DFT results

When Te2V2O9 [Fdd2] is calculated with PET-OMat-S (machine-learned potential), the atomic volume is 14.0 Å³/atom. Measurements on it find a volume of 13.21 Å³/atom (diffraction).